Q: What does r2SCAN give for the Sc-In-Al compound Sc$_4$InAl (P$\bar{6}$m2)?
A: The mean atomic volume is 22.2 Å³/atom.

Task: estimate the mBEEF result for NaLiS (F-43m).
Answer: mean atomic volume 19.1 Å³/atom

Q: What does r²SCAN+D3(BJ) give for the barium gallium silicide BaGaSi (P$\bar{6}$m2)?
A: The mean atomic volume is 26.3 Å³/atom.

Q: What does N12 give for Hf$_2$VSi$_2$Ge (Cmmm)?
A: The mean atomic volume is 15.8 Å³/atom.

Task: estimate the PBEsol result for Cd3ZnSe4 (R3m).
Answer: mean atomic volume 26.6 Å³/atom

Q: What does PBEsol give for GeS2 (Fdd2)?
A: The mean atomic volume is 27.5 Å³/atom.
As measured, GeS2 (Fdd2) has a volume of 24.82 Å³/atom (diffraction).

Task: estimate the r2SCAN result for scheelite-type scandium orthovanadate (-2% (110) biaxial strain).
Answer: mean atomic volume 10.2 Å³/atom
In experiments on unstrained ScVO4 (I41/amd), the volume is 11.79 Å³/atom (296 K, diffraction).

Q: What does rVV10 give for ScAs$_3$Te$_6$ (R3m)?
A: The mean atomic volume is 29.7 Å³/atom.

Q: What does r2SCAN give for AcSBr (P4/nmm)?
A: The mean atomic volume is 32.1 Å³/atom.

Q: What does r2SCAN give for In$_5$P$_3$Sb$_2$ (I$\bar{4}$m2)?
A: The mean atomic volume is 29.3 Å³/atom.

Q: What does LDA give for the tin telluride SnTe$_3$ (P4/mmm)?
A: The mean atomic volume is 31.0 Å³/atom.

Q: What does LDA give for HfPtZn2 (Fm-3m)?
A: The mean atomic volume is 14.5 Å³/atom.

Task: estimate the r2SCAN result for the Ta-Nb compound TaNb$_5$ (C2/m).
Answer: mean atomic volume 18.0 Å³/atom

Q: What does PET-OMat-S (machine-learned potential) give for the tantalum titanium nitride TaTiN$_2$ (Cmc2$_1$)?
A: The mean atomic volume is 10.4 Å³/atom.

Task: estimate the PBEsol result for the Hf-Mo-In compound Hf$_2$MoIn (P4/mmm).
Answer: mean atomic volume 19.4 Å³/atom

Q: What does r2SCAN give for BiSbGeO$_5$ (Cm) (uniaxial strain ∥ [001]: +1.6%)?
A: The mean atomic volume is 14.7 Å³/atom.

Q: What does optB88-vdW give for AuSiAs (R3m)?
A: The mean atomic volume is 23.4 Å³/atom.

Task: estimate the HSE06 result for the lithium silver lead iodide LiAgPb$_2$I$_6$ (R3) (under 8 GPa).
Answer: mean atomic volume 30.2 Å³/atom

Q: What does r²SCAN+D3(BJ) give for Hf$_3$S$_4$Se$_2$ (P3m1)?
A: The mean atomic volume is 23.3 Å³/atom.

Task: estimate the r2SCAN result for ZrSnTaSe$_4$Te$_2$ (Cm).
Answer: mean atomic volume 29.3 Å³/atom

Task: estimate the r2SCAN result for Zr3ZnPtNiAl3 (P-6).
Answer: mean atomic volume 17.0 Å³/atom

Task: estimate the PET-OMat-S (machine-learned potential) result for the Ca-Bi compound CaBi (P6$_3$/mmc) (-1.6% (0001) biaxial strain).
Answer: mean atomic volume 34.2 Å³/atom

Task: estimate the r²SCAN+rVV10 result for the palladium nickel germanide PdNiGe (P4/nmm).
Answer: mean atomic volume 13.3 Å³/atom

Q: What does PBEsol give for the magnesium zinc selenide MgZn$_2$Se$_3$ (I$\bar{4}$m2)?
A: The mean atomic volume is 23.6 Å³/atom.

Q: What does rVV10 give for ZrMoS4 (Pmmn)?
A: The mean atomic volume is 20.4 Å³/atom.

Q: What does r2SCAN give for the Ta-Ti-Mo compound TaTiMo$_4$ (P$\bar{3}$m1)?
A: The mean atomic volume is 16.0 Å³/atom.

Q: What does PET-MAD-S 1.6+D3(BJ) (machine-learned potential) give for the gallium aluminum nitride GaAl$_2$N$_3$ (Imm2) (+2% (001) biaxial strain)?
A: The mean atomic volume is 10.8 Å³/atom.

Task: estimate the r2SCAN result for the Rh-Pt-Al compound RhPt$_2$Al$_2$ (C2/m).
Answer: mean atomic volume 15.0 Å³/atom

Task: estimate the vdW-DF-cx result for the zirconium silicide Zr$_3$Si (I4/mmm).
Answer: mean atomic volume 19.7 Å³/atom

Q: What does HSE06 give for ZrTi2Pd3Zn6 (Imm2)?
A: The mean atomic volume is 15.2 Å³/atom.

Q: What does HSE06 give for BaPbSO6 (P312)?
A: The mean atomic volume is 14.5 Å³/atom.

Q: What does HSEsol give for AlNbMo4 (P-3m1)?
A: The mean atomic volume is 15.4 Å³/atom.